{"compound": "Ba7MgGe8O24", "space_group": "P1", "method": "HSE", "total magnetic moment per atom [μ_B/atom]": 0.00}
{"compound": "ThNiAl", "space_group": "P-62m", "system": "(10-10) surface, no spin", "method": "r²SCAN", "surface energy γ [J m-2]": 1.59}
{"compound": "Ba₅O₂₁Si₈", "space_group": "C2/c", "method": "an estimate of Ce³⁺'s light (PBEsol ΔSCF and a learned potential's force constants, scaled to measurement)", "estimated photon energy of 5d → 4f emission from trivalent cerium [eV]": 3.79}
{"compound": "AgGaMgTe₃(010) slab", "space_group": "Cm", "method": "r²SCAN", "VBM depth below vacuum [eV]": 5.40}
{"compound": "CoNi₃Si₄", "space_group": "Pm", "method": "r²SCAN", "formation energy from the elements [eV per atom]": -0.47}
{"compound": "BaHgO2", "space_group": "R-3m", "method": "HSE", "calculated minimum direct energy gap [eV]": 4.01, "calculated SOC-corrected band gap [eV]": 3.94}
{"compound": "O₁₂Ti₆V(21-31) slab", "space_group": "R-3", "method": "r²SCAN", "surface energy γ [J m-2]": 1.00}
{"compound": "CrPRu", "space_group": "Pnma", "method": "r²SCAN", "site magnetic moment (max.) [μ_B]": 3.01, "J_s [T]": 0.00, "energy of the lowest non-ferromagnetic order relative to the ferromagnetic state [meV per magnetic atom]": -265}
{"compound": "SbSiTe₃", "space_group": "P-31m", "experiment": "SbSiTe3 (R-3): band gap = 0.6 eV (powder, optical absorption edge)", "method": "HSE06+D3", "calculated energy gap [eV]": 0.51}
{"compound": "AlC₂Nb₃", "space_group": "P6₃/mmc", "method": "GGA-PBEsol", "formation energy from the elements [eV per atom]": -0.62}
{"compound": "Ba₂MnO₆Ti", "space_group": "R-3m", "method": "r²SCAN", "formation energy from the elements [eV per atom]": -3.00}
{"compound": "HgMg₃O₄", "space_group": "Pm-3m", "method": "r²SCAN", "total magnetic moment per atom [μ_B/atom]": 0.00}
{"compound": "Ba2Si5N8", "space_group": "Pmn21", "system": "interstitial Co", "method": "r2SCAN, against HSE06's band edges", "donor ionisation energy (E_C − E_D) [eV]": 1.54, "acceptor level position above E_v [eV]": 3.95, "deepest defect transition level, from the nearer of the VBM and CBM [eV]": 1.54}
{"compound": "Ag₄Te₄Tl₅", "space_group": "I4/m", "method": "r2SCAN+rVV10", "formation energy from the elements [eV per atom]": -0.21}
{"compound": "ilmenite-type MgO₃Sn", "method": "r²SCAN", "remark": "no self-trapped carrier was found", "stabilization energy due to electron self-trapping [eV]": 0.00, "electron self-trapping energy at a metal or metalloid site [eV]": 0.00}
{"compound": "B₄ScW", "space_group": "Pbam", "method": "r²SCAN", "total magnetic moment per atom [μ_B/atom]": 0.00}